Calculated properties

* ScLaO3 (R3c, No. 161): DFT (PBEsol) calculated smallest direct gap 4.185 eV; vs expt.: ScLaO3 (Pnma): band gap = 6.0 eV (onset of optical conductivity)
* NdCoNi2B4 (Pm, No. 6): SevenNet-l3i5 (machine-learned potential) (remark: without LO-TO splitting) maximum zone-center phonon frequency (no LO-TO splitting) 660 cm-1
* mercury telluride (P63/mmc, No. 194): DFT (PBE) average vF 2.565 10⁵ m/s, energy per atom referenced to the P3121 structure 84.80 meV atom⁻¹
* VSi5C6 (P3m1, No. 156), FM spin arrangement: DFT (PBE) N(E) within ~0.4 eV of EF 0.164 states/eV per atom, spin polarization around the Fermi energy 10.07 %, maximum local spin moment 0.457 Bohr magnetons
* NbAl12 (Im-3): DFT (PBEsol) volume 17.0 Å³ per atom
* CdHgSeTe (P3m1, No. 156): DFT (PBEsol) (remark: doubtful: it includes the strain energy of another functional's geometry) ΔHf -0.29 eV atom⁻¹
* body-centered tetragonal tin (I4/mmm, No. 139), (110) biaxial strain, ε = +1.2%: r2SCAN meta-GGA lattice constant a 3.524 Å, c 4.430 Å, density ρ 7.168 g/cc, nearest-neighbor distance averaged over all atoms 3.309 Å, shortest Sn nearest-neighbour distance 3.309 Å, longest Sn bond length in the first coordination shell 3.524 Å; vs expt.: unstrained Sn (I4/mmm): a = 3.182, c = 5.831 Å (diffraction); unstrained Sn (white tin (tetragonal), I41/amd): density = 7.31 g/cm³
* H2FeO2, sheet: DFT-LDA (remark: without LO-TO splitting) maximum zone-center phonon frequency (no LO-TO splitting) 3575 cm-1
* Hf2Ti2C3N (R-3m, No. 166), +3% uniaxial strain parallel to [0001]: PET-OMAD-S (machine-learned potential) strain energy 11.59 meV atom⁻¹, uniaxial stress (+ tensile, − compressive) 11.30 GPa
* Ir2PtNiSi4 (Pm, No. 6): rSCAN (remark: doubtful: it includes the strain energy of another functional's geometry) ΔHf -0.67 eV atom⁻¹
* Fe3SO6 (R3, No. 146): HSEsol magnetization M 0.40 Bohr magnetons per atom
* CoNi3SiGe3 (Pm, No. 6): MACE-MPA-0 (machine-learned potential) volume 13.1 Å³ per atom
* HfZr2S6 (P-3m1, No. 164): DFT-LDA calculated energy band gap 0.75 eV
* gallium selenide (P-6m2, No. 187): rVV10 (remark: doubtful: it includes the strain energy of another functional's geometry) ΔHf -0.55 eV atom⁻¹; vs expt.: formation enthalpy = -159 kJ/mol (298 K)
* Pb3SeTe2 (P-3m1, No. 164), at 2 gigapascals: PET-OMat-S (machine-learned potential) volume 32.1 Å³ per atom
* Zr2Fe4SnC (P4/mmm, No. 123): PET-OMat-S (machine-learned potential) (remark: without LO-TO splitting) maximum zone-center phonon frequency (no LO-TO splitting) 287 cm-1
* La4FeCo3Si4 (I-42m): SevenNet-l3i5 (machine-learned potential) ΔHf -0.70 eV atom⁻¹
* In2SiF6 (Fm-3m, No. 225): DFT-LDA (remark: without LO-TO splitting) maximum zone-center phonon frequency (no LO-TO splitting) 728 cm-1
* Pb2SSe (R-3m, No. 166), (0001) biaxial strain, ε = +1.5%: DFT-LDA calculated energy band gap 0.23 eV; vs expt.: unstrained PbS0.5Se0.5 (alloy, Fm-3m): band gap = 0.33 eV (300 K)
* Al2B3N4P (Imm2, No. 44): PET-OMat-S+D3(BJ) (machine-learned potential) volume 8.7 Å³ per atom
* LuTaO4 (P-4m2): r2SCAN meta-GGA (remark: doubtful: it includes the strain energy of another functional's geometry) ΔHf -3.45 eV atom⁻¹
* Al4P3N (P-43m): DFT (PBE) hole conductivity effective mass (directional harmonic mean) 0.417 mₑ, G_VRH 56.42 GPa, isotropic Young's modulus in the Voigt–Reuss–Hill (VRH) scheme 142.2 GPa, elastic stiffness constant C11 151.2 GPa, elastic stiffness constant C12 72.90 GPa
* rock-salt strontium oxide: SevenNet-l3i5+D3(BJ) (machine-learned potential) polycrystalline longitudinal sound velocity 5.702 km s⁻¹, vt (polycrystal) 3.387 km s⁻¹, Debye temperature ΘD from the average sound velocity 432.8 K; vs expt.: longitudinal speed of sound = 5.761 km/s (240 K, Hill average of single-crystal elastic constants), transverse speed of sound = 3.43 km/s (rock salt, polycrystal), Debye temperature = 437.8 K (rock salt, 298 K, from elastic constants, Hill average of single-crystal elastic constants, ultrasonic pulse)
* SnSi3 (P3m1, No. 156), +0.8% uniaxial strain parallel to [11-20]: GFN1-xTB (tight binding) frequency of the lowest Γ-point optical mode (negative values denote imaginary frequencies) 54.04 cm-1